{"compound": "A15 Nb₃Sb", "system": "9 GPa", "method": "DFT-r2SCAN", "EPC constant λ": 0.328, "conduction-electron mean free path at 300 K [nm]": 6.255, "lab value": "Nb3Sb (Pm-3n) at ambient pressure: electron–phonon coupling constant 0.3 (polycrystal, by McMillan's formula, McMillan equation)"}
{"compound": "B₂GaN₂P", "space_group": "P3m1, #156", "system": "in the AlB₂N₂P lattice", "method": "r²SCAN+SOC", "directionally averaged hole effective mass (harmonic mean) [m_e]": 0.378}